{"compound": "Ti₂AlN MAX phase", "system": "biaxially strained by -0.5% in the (0001) plane", "method": "GGA-PBEsol", "remark": "without LO-TO splitting", "highest zone-center phonon [cm-1]": 624}
{"compound": "GaI", "space_group": "C2/m", "method": "PET-OMAD-S+D3(BJ) (machine-learned potential)", "volume [Å³/atom]": 34.2}
{"compound": "ZrAuGa", "space_group": "F-43m, No. 216", "method": "r²SCAN", "bulk modulus [GPa]": 129}
{"compound": "Ca₂V₂O₇ (calcium pyrovanadate)", "space_group": "C2/m, No. 12", "method": "HSE06", "theoretical band gap [eV]": 4.78, "measured": "Ca2V2O7 (P-1): band gap = 2.67 eV (powder, UV-visible absorption edge)"}
{"compound": "NbTa₅", "space_group": "Cmmm, No. 65", "method": "HSE06", "theoretical band gap [eV]": 0.00}
{"compound": "rock-salt tin antimonide", "space_group": "Fm-3m, No. 225", "method": "r²SCAN", "volume [Å³/atom]": 28.9, "measured": "volume = 28.79 Å³/atom (diffraction)"}
{"compound": "vacancy-ordered double perovskite rubidium hexachlorostannate", "system": "uniaxially strained by -1% along [001]", "method": "r²SCAN", "static dielectric constant": 6.4}
{"compound": "YGaF6", "space_group": "Fm-3m", "method": "LDA", "volume [Å³/atom]": 16.1}
{"compound": "SnSiO₄", "space_group": "I-4, No. 82", "system": "biaxially strained by +4.5% in the (001) plane", "method": "HSE06", "strain normal to the (001) plane [%]": -3.489}
{"compound": "GaAl₃N₄", "space_group": "Cm, No. 8", "method": "DD-RSH-CAM", "theoretical band gap [eV]": 5.59, "measured": "Al0.75Ga0.25N (alloy, wurtzite, P63mc): band gap = 5.25 eV (film, 300 K, deep-UV photoluminescence)"}
{"compound": "In3GaS4Te2", "space_group": "Cm", "method": "SevenNet-0 (machine-learned potential)", "formation energy [eV/atom]": -0.47}
{"compound": "Al₅P₃As₂", "space_group": "R3m, No. 160", "method": "PET-OMat-S (machine-learned potential)", "shear modulus (Hill average) [GPa]": 43.81, "Young's modulus (Hill average) [GPa]": 110.2, "elastic constant C11 [GPa]": 141.9, "elastic constant C12 [GPa]": 46.63, "elastic constant C13 [GPa]": 37.68, "elastic constant C33 [GPa]": 152.1}
{"compound": "B2 TiRu", "space_group": "Pm-3m", "method": "PBEsol+DMFT", "largest lasting moment of a d shell in the paramagnet [μB]": 0.080, "largest instantaneous moment of a d shell [μB]": 1.558, "mass enhancement of the quasiparticles": 1.112}
{"compound": "GaAl2As2Sb", "space_group": "Pm", "method": "mBJ", "electron effective mass [m_e]": 0.31}
{"compound": "BaBeGeO4", "space_group": "Cm", "method": "GGA-PBEsol", "electron effective mass [m_e]": 0.46}
{"compound": "Hf₃TaAs", "space_group": "Pm-3m, No. 221", "method": "SOGGA", "formation energy [eV/atom]": 0.40}